Simulation summary

Be3GeP2S2 [#115]
functional: evGW0
theoretical band gap E_g: 3.11 eV

CaNb2O6 [#147]
functional: r2SCAN+U
average volume per atom: 13.3 Å³/atom
measured: CaNb2O6 (Pbcn): volume 12.41 Å³/atom (diffraction)

MnVO4 [#2]
functional: r2SCAN+U
average volume per atom: 10.2 Å³/atom

Gd2Y2HO4TeF [#119]
functional: hybrid DFT (HSE06)
largest site-resolved magnetic moment: 6.86 μB
saturation magnetization: 0.00 T
min(E_non-FM) − E_FM: -2 meV per magnetic atom

AuCu3-type YSn3 (221) surface
functional: DFT (r2SCAN)
surface energy: 0.50 J/m^2

Co2AlGe2 [P2/m]
functional: r2SCAN+rVV10
bulk modulus: 174 GPa

CsK8Br [#160]
functional: DFT (r2SCAN)
remark: relaxed again to a volume 9% larger than its try's
resistivity ρ at 300 K: 7.4 μΩ·cm

NaHoF4 [#88], gap: HSE06, wavelength: 589, thickness: 500
functional: r2SCAN with independent particles and HSE06's gap
difference in optical absorption threshold between polarizations: 0.08 eV
abs. coeff. (589 nm): 0.00 per μm
maximum theoretical power conversion efficiency (PCE) of a solar absorber layer 500 nm thick: 0.0 %
IPA optical dielectric constant: 2.14
Abbe value: 106.0

HfWRe2N6 [#20]
functional: Boltzmann equation in r2SCAN
relative coherence contribution to the lattice thermal conductivity at room temperature (BTE, r2SCAN): 0.53 %
max-to-min anisotropy ratio of the phonon thermal conductivity at room temperature from r²SCAN BTE calculations: 5.38
smallest principal value of the lattice thermal conductivity tensor at room temperature from the Boltzmann transport equation with r²SCAN: 8.96 W/(m·K)
mean relative phonon linewidth at room temperature (BTE, r2SCAN): 0.43 %
mean phonon thermal conductivity at room temperature calculated with the r2SCAN functional: 33.7 W/(m·K)

MoZn2 (11-21) surface [#194]
functional: DFT (r2SCAN)
surface energy: 2.08 J/m^2

Ra2AuP [#225], temperature: 600, bands: hse06, carriers: electrons, doping: 19
functional: derived from AMSET without the carriers' screening of phonons (r2SCAN's bands fitted to HSE06's, with spin-orbit coupling), and from the phonons' Boltzmann equation (r2SCAN+rVV10)
ZT_max (n-type, T = 600 K, κ_ph scaled from 300 K): 1.83

SrCaVMoO6 [#77]
functional: DFT (r2SCAN)
average volume per atom: 11.7 Å³/atom

BiIrTe6 (10-11) surface [#148]
functional: DFT (r2SCAN)
surface energy: 0.25 J/m^2

Cr2MnC3 [#189], spin polarisation off
functional: DFT (r2SCAN)
average volume per atom: 8.0 Å³/atom

Se5S [C2]
functional: HSEsol
enthalpy of formation: 0.02 eV/atom

CaZn2Al2Ge2 [#164]
functional: DFT (r2SCAN)
resistivity ρ at 300 K: 37.4 μΩ·cm

ordered LiTa0.5Nb0.5O3 [#146]
functional: DFT (r2SCAN)
theoretical E_P at the smallest direct gap: 0.35 eV

Pt4HfS6 [#12]
functional: r2SCAN+D4
enthalpy of formation: -0.67 eV/atom

Dy2Se5 [Cmcm]
functional: Meep, on r2SCAN
365 nm extinction ratio as a wire-grid polarizer: 11.0 dB
wire-grid transmission for the passed polarisation at 365 nm: 75 %

ScAsS [P3m1]
functional: DFT (r2SCAN)
cohesive energy E_c: 4.74 eV/atom
Fermi-level density of states: 0.212 per eV per atom

Sc12C5S7 [C2/m]
functional: DFT (r2SCAN)
average volume per atom: 15.6 Å³/atom

LiFeSi2 (110) surface [#225], spin polarisation off
functional: DFT (r2SCAN)
workfunction: 3.15 eV

Ti2TaGaH [#123]
functional: DFT (r2SCAN)
calculated density: 8.57 g/cm3
energy relative to competing phases: 106 meV atom⁻¹
cohesive energy E_c: 4.85 eV/atom
Fermi-level density of states: 0.71 per eV per atom

MgCd2GeTe2Se2 [#160]
functional: r2SCAN+rVV10
bulk modulus: 46 GPa

LiMgTi2NbC2O3 (0001) surface [#160]
functional: DFT (r2SCAN)
surface energy: 0.81 J/m^2

AgAu3I4 [#5]
functional: HSEsol
theoretical band gap E_g: 2.76 eV

rock-salt LuS [#225]
functional: DFT (r2SCAN)
calculated density: 8.86 g/cm3
energy relative to competing phases: -13 meV atom⁻¹
cohesive energy E_c: 5.68 eV/atom
Fermi-level density of states: 0.41 per eV per atom

Th3P4 [#220]
functional: r2SCAN+rVV10
net magnetic moment μ: 0.00 μ_B/atom

Cs2SrO2 [#72]
functional: DFT (r2SCAN)
average volume per atom: 26.9 Å³/atom

Cs2HgZn2SiTe6 [C2/c]
functional: r2SCAN+rVV10
shear elastic modulus: 9 GPa
Young modulus: 24 GPa

La3Ac4Po8 [#166]
functional: r2SCAN+rVV10
calculated density: 8.31 g/cm3
energy relative to competing phases: 15 meV atom⁻¹
cohesive energy E_c: 4.66 eV/atom
Fermi-level density of states: 0.47 per eV per atom

Nb3Be2Ga2Si2 [Immm]
functional: DFT (r2SCAN)
net magnetic moment μ: 0.00 μ_B/atom